First-principles data

tetragonal silver indium ditelluride [I4̄2d, No. 122] by evGW0@r²SCAN → calculated lowest direct bandgap 0.910 eV [experiment: smallest direct gap 1.12 eV (300 K, absorption)]
MgB2SeS3 [Cm] by mBJ → calculated lowest direct bandgap 3.135 eV
ZnTe [P63mc], at 1 GPa by LDA → calculated lowest direct bandgap 1.437 eV [experiment: ZnTe (F-43m) at ambient pressure: band gap 2.39 eV (2 K)]
triclinic GaAuTe₂ [P1, No. 1], -0.5% biaxial strain parallel to (001) by HSE06+D3(BJ) → calculated lowest direct bandgap 1.340 eV
trigonal Al₃ScN₄ [P3m1, No. 156], +1% biaxial strain parallel to (0001) by r²SCAN+rVV10 → calculated lowest direct bandgap 3.417 eV
orthorhombic Zn₂BeS₃ [Imm2, No. 44] by r²SCAN+D3(BJ)-ATM → calculated lowest direct bandgap 3.564 eV
Lu3O4Br [P4/mmm] by HISS → calculated lowest direct bandgap 3.543 eV
rhombohedral strontium metaplumbate [R3̄, No. 148] by HSE06 → calculated lowest direct bandgap 3.100 eV [experiment: SrPbO3 (Pnma): band gap 1.76 eV (optical)]
trigonal strontium zincate [P3₁21, No. 152] by HSE06 → calculated lowest direct bandgap 3.865 eV [experiment: SrZnO2 (Pnma): band gap 3.95 eV (nanostructure, optical absorption edge)]
tetragonal Be₄CsP₃ [P4/mmm, No. 123] by HSE06 → calculated lowest direct bandgap 1.610 eV
K2Li2SSe [P4mm] by WC → calculated lowest direct bandgap 2.874 eV
rhombohedral Ca₄As₂BrI [R3̄m, No. 166], [112̄0], [11̄00] shear strain component = +4.5% by r²SCAN0 → calculated lowest direct bandgap 3.214 eV
cubic TiCu₃LiTe₄ [P4̄3m, No. 215], +4.5% biaxial strain parallel to (111) by HSEsol+SOC → calculated lowest direct bandgap 2.069 eV, energy difference ΔE with respect to the unstrained lattice 17.93 meV/atom, average in-plane stress (tensile positive) 2.568 GPa
hexagonal Al₂C [P6₃/mmc, No. 194] by r2SCAN (remark: doubtful: the gap is so narrow that the bands may be crossed or inverted) → calculated lowest direct bandgap 0.882 eV
monoclinic Sc₂SiGeO₇ [Cm, No. 8], -1.5% biaxial strain parallel to (001) by MN12-SX → calculated lowest direct bandgap 6.809 eV
orthorhombic BiAuRbCs [Ama2, No. 40], constrained to the CsKAuBi lattice by GW (G0W0 from r²SCAN) → calculated lowest direct bandgap 1.751 eV
tetragonal HfSiS₄ [I4₁/amd, No. 141] by r²SCAN+D3(BJ) → calculated lowest direct bandgap 2.244 eV
monoclinic LiNaH₄O₂BrI [Pm, No. 6], at 8 GPa by DD-r²SCANH → calculated lowest direct bandgap 6.965 eV
triclinic NbTaGa₂Ba₂O₁₀ [P1̄, No. 2], +2.4% equibiaxial strain in (001), other strain components zero by HSE06 → calculated lowest direct bandgap 4.634 eV
TaIrSn [F-43m] by B3PW91 → calculated lowest direct bandgap 2.735 eV [experiment: smallest direct gap 2.4 eV (powder, diffuse reflectance)]
Hf3TiO8 [C2/m] by GW (G0W0 from r²SCAN) → calculated lowest direct bandgap 4.346 eV
Cd5Se3Te2 [Imm2] by SOGGA11-X → calculated lowest direct bandgap 2.651 eV [experiment: CdSe0.6Te0.4 (hexagonal, P63mc): band gap 1.55 eV (film, optical absorption)]
trigonal zinc hexafluorostannate [P312, No. 149] by LDA → calculated lowest direct bandgap 3.904 eV
trigonal Zr₂HfC₃ [P3m1, No. 156], +0.8% biaxial strain parallel to (0001) by LDA (VWN) → calculated lowest direct bandgap 0.398 eV
K4SiGeP4 [I222] by r²SCAN+D3(BJ) → calculated lowest direct bandgap 1.740 eV
tetragonal Al₂MgSe₄ [I4̄, No. 82] by GW (G0W0 from r²SCAN) → calculated lowest direct bandgap 4.439 eV
monoclinic Zn₂HgCdTe₄ [Cm, No. 8] by r2SCAN → calculated lowest direct bandgap 0.818 eV
orthorhombic ZnMg₄O₅ [Immm, No. 71], at 4 GPa by WC → calculated lowest direct bandgap 3.641 eV
monoclinic CdBeSe₂ [Cm, No. 8] by HSE06 → calculated lowest direct bandgap 2.470 eV
tetragonal Sn₃CdS₄ [P4/mmm, No. 123], constrained to the CdSn₃Se₄ lattice by HSE06 → calculated lowest direct bandgap 0.163 eV
monoclinic Mo₂WS₂Se₄ [Cm, No. 8], +2.4% uniaxial deformation along [010], cell otherwise fixed by HISS+SOC → calculated lowest direct bandgap 1.629 eV
trigonal Zn₂CsRbP₂ [P3̄m1, No. 164] by r²SCAN+rVV10 → calculated lowest direct bandgap 1.114 eV